Calculated properties

At the PBE+U level, Na8Tl6Co2O9 (P-3) shows a lattice constant a of 6.642 Å and a lattice parameter c of 12.39 Å.
At the GGA-PBEsol level, GeTiZr (Cmcm, #63) (under biaxial strain of +1.2% in the (001) plane) shows a lattice constant a of 3.873 Å, a b of 10.15 Å, a lattice parameter c of 5.542 Å, a volumetric mass density of 6.457 g cm⁻³, a mean nearest-neighbour (NN) spacing of 2.678 Å and a shortest Ti–neighbor distance in the first coordination shell of 2.634 Å.
At the PBE+U level, Mn3O14Sb3Y2 (C2/m, #12) shows a lattice constant a of 12.32 Å, a b of 7.344 Å, a lattice parameter c of 7.281 Å and a conventional unit-cell parameter β of 123.9 deg.
According to r²SCAN, MoNaOS (R3m, #160) (under biaxial strain of -1% in the (0001) plane) has a lattice constant a of 3.070 Å, a lattice parameter c of 19.79 Å, a volumetric mass density of 5.152 g cm⁻³, a mean nearest-neighbour (NN) spacing of 2.273 Å, a shortest Mo–neighbor distance in the first coordination shell of 2.223 Å and a longest Mo bond length in the first coordination shell of 2.376 Å.
At the GGA-PBEsol level, lutetium niobate (P-4m2, #115) (10 GPa) shows a lattice constant a of 3.483 Å, a volumetric mass density of 8.878 g cm⁻³, a mean nearest-neighbour (NN) spacing of 2.052 Å, a shortest Nb–neighbor distance in the first coordination shell of 1.999 Å, a longest Nb bond length in the first coordination shell of 1.999 Å and a relative volume change of -4.617 %.
At the GGA-PBE level, Li2TaNbO6 (R3) shows a lattice constant a of 5.250 Å, a lattice parameter c of 14.45 Å, a volumetric mass density of 5.541 g cm⁻³, a mean nearest-neighbour (NN) spacing of 1.960 Å, a shortest Nb–neighbor distance in the first coordination shell of 1.901 Å and a longest Nb bond length in the first coordination shell of 2.138 Å.
At the rev-vdW-DF2 level, GeS4Sb2 (R3m, #160) shows a lattice constant a of 3.864 Å, a lattice parameter c of 37.70 Å, a volumetric mass density of 4.541 g cm⁻³, a mean nearest-neighbour (NN) spacing of 2.660 Å and a smallest separation between any germanium atom and another atom of 2.522 Å.
At the GGA-PBE level, MoTa (Pm-3m, #221) (under biaxial strain of +1.5% in the (111) plane) shows a lattice constant a of 3.246 Å, a volumetric mass density of 13.46 g cm⁻³, a mean nearest-neighbour (NN) spacing of 2.754 Å, a shortest Ta–neighbor distance in the first coordination shell of 2.754 Å, a longest Ta bond length in the first coordination shell of 2.830 Å and an out-of-plane strain normal to (111) of -1.555 %.
At the GGA-PBE level, C2TaV (P-6m2, #187) (ε_[0001] = +1%, uniaxial) shows a lattice constant a of 3.028 Å, a lattice parameter c of 5.116 Å, a volumetric mass density of 10.46 g cm⁻³, a mean nearest-neighbour (NN) spacing of 2.140 Å, a shortest Ta–neighbor distance in the first coordination shell of 2.222 Å and a longest Ta bond length in the first coordination shell of 2.222 Å.
At the GGA-PBE level, Al2GaInO6 (R3, #146) (ε_[0001] = +1.6%, uniaxial) shows a lattice constant a of 5.038 Å, a lattice parameter c of 13.96 Å, a volumetric mass density of 5.431 g cm⁻³, a mean nearest-neighbour (NN) spacing of 1.932 Å, a shortest Ga–neighbor distance in the first coordination shell of 1.953 Å and a longest Ga bond length in the first coordination shell of 2.199 Å.
According to GGA-PBEsol, Sn3Ge3N8 (Pm) (+2.25% biaxial strain in the (001) plane) has a lattice constant a of 8.470 Å, a b of 3.319 Å, a lattice parameter c of 8.391 Å, a volumetric mass density of 5.562 g cm⁻³, a mean nearest-neighbour (NN) spacing of 1.907 Å and a shortest Sn–neighbor distance in the first coordination shell of 1.994 Å.
At the GGA-PBE level, Cu2Nb (P6422, #181) (3 GPa) shows a lattice constant a of 4.585 Å, a lattice parameter c of 6.981 Å, a volumetric mass density of 8.625 g cm⁻³, a mean nearest-neighbour (NN) spacing of 2.580 Å, a shortest Nb–neighbor distance in the first coordination shell of 2.625 Å and a longest Nb bond length in the first coordination shell of 2.692 Å.
At the PBE+D3(BJ) level, OSb2Te2 (P4/nmm, #129) shows a lattice constant a of 4.111 Å, a lattice parameter c of 15.21 Å, a volumetric mass density of 6.652 g cm⁻³ and a mean nearest-neighbour (NN) spacing of 2.648 Å.
According to GGA-PBEsol, SeSn2Te (R-3m, #166) has a lattice constant a of 4.332 Å, a lattice parameter c of 21.11 Å, a volumetric mass density of 6.447 g cm⁻³, a mean nearest-neighbour (NN) spacing of 3.024 Å, a shortest Te–neighbor distance in the first coordination shell of 3.129 Å and a longest Te bond length in the first coordination shell of 3.129 Å.
In the lab, unstrained CsCdF3 (Pm-3m) shows a = 4.47 Å. In the lab, unstrained CsCdF3 (perovskite (cubic), Pm-3m) shows a density of 5.639 g/cm³ (298 K, X-ray). According to GGA-PBE, cubic perovskite CsCdF3 (Pm-3m) (+3% biaxial strain in the (111) plane) has a lattice constant a of 4.610 Å, a volumetric mass density of 5.137 g cm⁻³, a mean nearest-neighbour (NN) spacing of 2.483 Å, a shortest Cd–neighbor distance in the first coordination shell of 2.305 Å, a longest Cd bond length in the first coordination shell of 2.305 Å and an out-of-plane strain normal to (111) of -2.760 %.
According to GGA-PBEsol, B2Co3Pd (Fmm2, #42) (ε_[001] = +3%, uniaxial) has a lattice constant a of 4.262 Å, a b of 7.122 Å, a lattice parameter c of 7.321 Å, a volumetric mass density of 9.110 g cm⁻³, a mean nearest-neighbour (NN) spacing of 2.146 Å and a shortest Co–neighbor distance in the first coordination shell of 2.137 Å.
According to GGA-PBEsol, CuPt-ordered InGaSb2 (R3m) (-2% uniaxial strain along [11-20]) has a lattice constant a of 4.469 Å, a lattice parameter c of 22.01 Å, a volumetric mass density of 5.682 g cm⁻³, a mean nearest-neighbour (NN) spacing of 2.685 Å, a shortest In–neighbor distance in the first coordination shell of 2.767 Å and a longest In bond length in the first coordination shell of 2.816 Å.
According to GGA-PBEsol, a sheet of Ni2PClBr2 has a lattice constant a of 3.449 Å, a b of 4.653 Å, a mean nearest-neighbour (NN) spacing of 2.321 Å, a vertical height h between the lowest and highest atoms of 5.213 Å, a shortest Br–neighbor distance in the first coordination shell of 2.378 Å and a longest Br bond length in the first coordination shell of 2.404 Å.
According to r²SCAN, Bi3SbSe3Te3 (Cm, #8) has a lattice constant a of 21.08 Å, a b of 4.257 Å, a lattice parameter c of 7.368 Å, a volumetric mass density of 6.937 g cm⁻³, a mean nearest-neighbour (NN) spacing of 2.940 Å and a conventional unit-cell parameter β of 97.76 deg.
According to GGA-PBEsol, GeNi4Si3 (R3, #146) has a lattice constant a of 6.371 Å, a lattice parameter c of 7.911 Å, a volumetric mass density of 7.017 g cm⁻³ and a mean nearest-neighbour (NN) spacing of 2.365 Å.
At the GGA-PBEsol level, HfSn3O8 (C2/m) (+0.8% biaxial strain in the (001) plane) shows a lattice constant a of 9.642 Å, a b of 6.483 Å, a lattice parameter c of 4.736 Å, a volumetric mass density of 7.434 g cm⁻³, a mean nearest-neighbour (NN) spacing of 2.067 Å and a shortest Hf–neighbor distance in the first coordination shell of 2.078 Å.
According to GGA-PBEsol, GeO2Pd (R-3m, #166) (under biaxial strain of +2.4% in the (0001) plane) has a lattice constant a of 3.050 Å, a lattice parameter c of 18.45 Å, a volumetric mass density of 7.071 g cm⁻³, a mean nearest-neighbour (NN) spacing of 2.038 Å, a shortest Ge–neighbor distance in the first coordination shell of 2.028 Å and a longest Ge bond length in the first coordination shell of 2.028 Å.
At the GGA-PBEsol level, Sn3GeSi2N8 (Imm2) (-1.6% biaxial strain in the (010) plane) shows a lattice constant a of 5.880 Å, a b of 6.122 Å, a lattice parameter c of 8.357 Å, a volumetric mass density of 6.590 g cm⁻³, a mean nearest-neighbour (NN) spacing of 1.932 Å and a shortest Si–neighbor distance in the first coordination shell of 1.848 Å.
According to GGA-PBE, HfMoS5 (I4mm, #107) has a lattice constant a of 6.474 Å, a lattice parameter c of 11.68 Å, a volumetric mass density of 2.948 g cm⁻³, a mean nearest-neighbour (NN) spacing of 2.293 Å, a shortest S–neighbor distance in the first coordination shell of 2.222 Å and a longest S bond length in the first coordination shell of 2.437 Å.